## AlH3 [R-3c, rhombohedral], at 3 GPa
WC results
remark: without LO-TO splitting
ω_max(Γ): 1895 cm-1

## Al3AsSb2 [P3m1, trigonal]
DFT-LDA results
remark: without LO-TO splitting
ω_max(Γ): 362 cm-1

## hexagonal Gd2O3, -1.5% uniaxial strain along [1-100]
DFT (PBEsol) results
remark: without LO-TO splitting
ω_max(Γ): 478 cm-1
observed: unstrained Gd2O3 (Ia-3): highest zone-centre phonon 569 cm⁻¹ (powder, Raman)

## Ga3AlAs4 [I-42m], +1% biaxial strain in the (100) plane
DFT (PBEsol) results
remark: without LO-TO splitting
ω_max(Γ): 351 cm-1

## NaKO [F-43m]
SevenNet-0 (machine-learned potential) results
remark: without LO-TO splitting
ω_max(Γ): 221 cm-1

## InB3P4 [P-43m, cubic]
PET-MAD-S 1.6 (machine-learned potential) results
remark: without LO-TO splitting
ω_max(Γ): 668 cm-1

## Al4As3Sb [Pmm2], -2.4% biaxial strain in the (100) plane, other dimensions held
DFT (PBE) results
remark: without LO-TO splitting
ω_max(Γ): 379 cm-1

## MgGa3 [Pm-3m, cubic]
r2SCAN meta-GGA results
remark: without LO-TO splitting
ω_max(Γ): 231 cm-1

## TaW [Cmmm, orthorhombic], -3.6% biaxial strain in the (100) plane
DFT (PBE) results
remark: without LO-TO splitting
ω_max(Γ): 211 cm-1

## SrZrN2 [R-3m, rhombohedral]
PET-OMat-S (machine-learned potential) results
remark: without LO-TO splitting
ω_max(Γ): 573 cm-1

## Ca2In2O5 [Ima2, orthorhombic]
DFT (PBEsol) results
remark: without LO-TO splitting
ω_max(Γ): 652 cm-1

## W4S2Se3Te3 [P3m1, trigonal]
r²SCAN+rVV10 results
remark: without LO-TO splitting
ω_max(Γ): 403 cm-1

## TiS2, sheet, on the lattice of TiSe2
DFT (PBEsol) results
remark: without LO-TO splitting
ω_max(Γ): 359 cm-1

## NbN [P63/mmc, hexagonal], on the lattice of HfN
DFT (PBEsol) results
remark: without LO-TO splitting
ω_max(Γ): 608 cm-1

## Pb4SSe3 [P4/mmm], -1.5% uniaxial strain along [001]
PET-OMat-S (machine-learned potential) results
remark: without LO-TO splitting
ω_max(Γ): 184 cm-1

## PtSSe, nanosheet, +0.8% biaxial strain in its plane
rev-vdW-DF2 results
remark: without LO-TO splitting
ω_max(Γ): 314 cm-1

## Mg4PCl5 [P-62m]
r2SCAN meta-GGA results
remark: without LO-TO splitting
ω_max(Γ): 383 cm-1

## rock-salt HfC [Fm-3m], -1% uniaxial strain along [001]
DFT (PBE) results
remark: without LO-TO splitting
ω_max(Γ): 464 cm-1

## PtS [P42/mmc]
rev-vdW-DF2 results
remark: without LO-TO splitting
ω_max(Γ): 469 cm-1

## MgSn2ZnO4 [Pmmm, orthorhombic]
MACE-MPA-0 (machine-learned potential) results
remark: without LO-TO splitting
ω_max(Γ): 460 cm-1

## SbI3, nanosheet, +0.8% biaxial strain in its plane
PET-OMat-S (machine-learned potential) results
remark: without LO-TO splitting
ω_max(Γ): 166 cm-1

## ZrPtSe4 [P2/m, monoclinic], +2.25% shear strain between [001] and [010]
PBE+D3(BJ) results
remark: without LO-TO splitting
ω_max(Γ): 241 cm-1

## Rh2Co3Cu3Al8 [Pmm2, orthorhombic]
PET-OMat-S (machine-learned potential) results
remark: without LO-TO splitting
ω_max(Γ): 384 cm-1

## Na3As-type Na3Sb, +1.2% biaxial strain in the (11-20) plane
DFT (PBEsol) results
remark: without LO-TO splitting
ω_max(Γ): 199 cm-1